First-principles data

Ti₂ZrPb₃O₉ (space group Pm, #6)
functional: SevenNet-l3i5+D3(BJ) (machine-learned potential)
remark: without LO-TO splitting
highest phonon wavenumber at q = 0 (without LO–TO splitting): 796 cm-1

CdGaInO₄ (space group R3m, #160), lattice fixed to that of InGaZnO₄
functional: PBEsol
remark: without LO-TO splitting
highest phonon wavenumber at q = 0 (without LO–TO splitting): 708 cm-1

K₂ClBr (space group R3̄m, #166), (0001)-plane biaxial strain: -1%
functional: MACE-MPA-0+D3(BJ) (machine-learned potential)
remark: without LO-TO splitting
highest phonon wavenumber at q = 0 (without LO–TO splitting): 153 cm-1

HT-CoLiO₂, uniaxial strain ∥ [0001]: +0.5%
functional: vdW-DF-cx
remark: without LO-TO splitting
highest phonon wavenumber at q = 0 (without LO–TO splitting): 578 cm-1
expt.: unstrained CoLiO2 (rhombohedral layered, R-3m): highest zone-centre phonon 595 cm⁻¹ (Raman spectroscopy)

BiRbCs₂F₆ (space group Fm3̄m, #225), lattice fixed to that of Cs₂RbYF₆
functional: PET-MAD-S 1.6 (machine-learned potential)
remark: without LO-TO splitting
highest phonon wavenumber at q = 0 (without LO–TO splitting): 477 cm-1

PbMg₂ (space group Fm3̄m, #225), uniaxial strain ∥ [110]: -2%
functional: PBEsol
remark: without LO-TO splitting
highest phonon wavenumber at q = 0 (without LO–TO splitting): 211 cm-1

Ti₆BSnSi (space group P6̄, #174)
functional: PET-OMat-S (machine-learned potential)
remark: without LO-TO splitting
highest phonon wavenumber at q = 0 (without LO–TO splitting): 554 cm-1

GeSi2 (space group Imm2)
functional: PBEsol
remark: without LO-TO splitting
highest phonon wavenumber at q = 0 (without LO–TO splitting): 479 cm-1

LaLuSc2O6 (space group Pm)
functional: SevenNet-0+D3(BJ) (machine-learned potential)
remark: without LO-TO splitting
highest phonon wavenumber at q = 0 (without LO–TO splitting): 649 cm-1

Ta4Ti2C3N3 (space group P-62m)
functional: SevenNet-l3i5 (machine-learned potential)
remark: without LO-TO splitting
highest phonon wavenumber at q = 0 (without LO–TO splitting): 717 cm-1

In₃P₂As (space group Imm2, #44)
functional: PBEsol
remark: without LO-TO splitting
highest phonon wavenumber at q = 0 (without LO–TO splitting): 322 cm-1

Cd₂PI (space group P3m1, #156), uniaxial strain ∥ [112̄0]: +3%
functional: MACE-MPA-0 (machine-learned potential)
remark: without LO-TO splitting
highest phonon wavenumber at q = 0 (without LO–TO splitting): 294 cm-1